Calculated properties

When MnScO3 (space group P21/c) is calculated with PBE, the V/N is 11 A^3/atom.
We ran PBE on Pb2OF2 (space group P42/nmc) and found that its V/N is 21 A^3/atom. Measurements on it find a volume of 19.02 Å³/atom (diffraction).
When Ba2CaCl6 (space group P21/c) is calculated with r2SCAN+rVV10, the V/N is 29 A^3/atom.
We ran r2SCAN+rVV10 on Li3PS4 (space group P-43m) and found that its V/N is 26 A^3/atom.
When TiFeCoGe (space group R-3m) is calculated with r2SCAN, the V/N is 12 A^3/atom.
When Li2ZrTeO6 (space group R3) is calculated with r2SCAN+rVV10, the V/N is 11 A^3/atom. When it is measured, the volume is 10.70 Å³/atom (diffraction).
We ran PBE on CsAsF6 (space group R-3m) and found that its V/N is 19 A^3/atom.
When ordered Cs0.5Li0.5CrAs (space group P4/nmm) is calculated with r2SCAN+rVV10, the V/N is 23 A^3/atom.
We ran HSE06 on RbAu2NbTe4 (space group P2) (spin-paired calculation) and found that its V/N is 37 A^3/atom.
When ReB4 (space group P63/mmc) is calculated with PBE, the V/N is 8 A^3/atom.
When cubic K2SnBr6 is calculated with r2SCAN, the V/N is 34 A^3/atom.
When Na4CoO4 (space group P-1) is calculated with PBE, the V/N is 14 A^3/atom.
When Li4SiB (space group R-3m) is calculated with PBE, the V/N is 13 A^3/atom.
When RhReO2Cl4 (space group C2/m) is calculated with PBE, the V/N is 23 A^3/atom.
When NaMnSnS4 (space group P2/m) is calculated with PBE, the V/N is 22 A^3/atom.
When CaAl2S4 (space group I-4) is calculated with r2SCAN, the V/N is 23 A^3/atom.